DFT results

Task: estimate the r2SCAN result for RbMgAsCl6 [P312].
Answer: cell volume per atom 30.0 Å3/atom

Task: estimate the SevenNet-l3i5 (machine-learned potential) result for La2Fe2Al2C [C2/m] (biaxial ε_∥ = +0.8%, (001) plane).
Answer: cell volume per atom 18.7 Å3/atom

Task: estimate the PBEsol result for Ti2VGeSi5 [C2].
Answer: cell volume per atom 13.6 Å3/atom

Task: estimate the PET-OMAD-S (machine-learned potential) result for SiS2 (silicon disulfide) [P3_221] (at a pressure of 1.5 GPa).
Answer: cell volume per atom 20.2 Å3/atom
Experimentally, SiS2 (I-42d) at ambient pressure has a volume of 21.34 Å³/atom (diffraction).

Task: estimate the r2SCAN+D3(BJ) result for GeAsSe [C2/m].
Answer: cell volume per atom 24.9 Å3/atom
Measurements on GeAsSe (Pnna) find a volume of 24.94 Å³/atom (diffraction).

Task: estimate the PET-OMat-S (machine-learned potential) result for Ba2MnZn2As2O2 [I4/mmm].
Answer: cell volume per atom 20.2 Å3/atom

Q: What does r2SCAN give for La3In2Si [P-3m1]?
A: The cell volume per atom is 28.9 Å3/atom.

Q: What does r2SCAN+SOC give for Sc6BiAs2Se3 [C2/m]?
A: The cell volume per atom is 21.5 Å3/atom.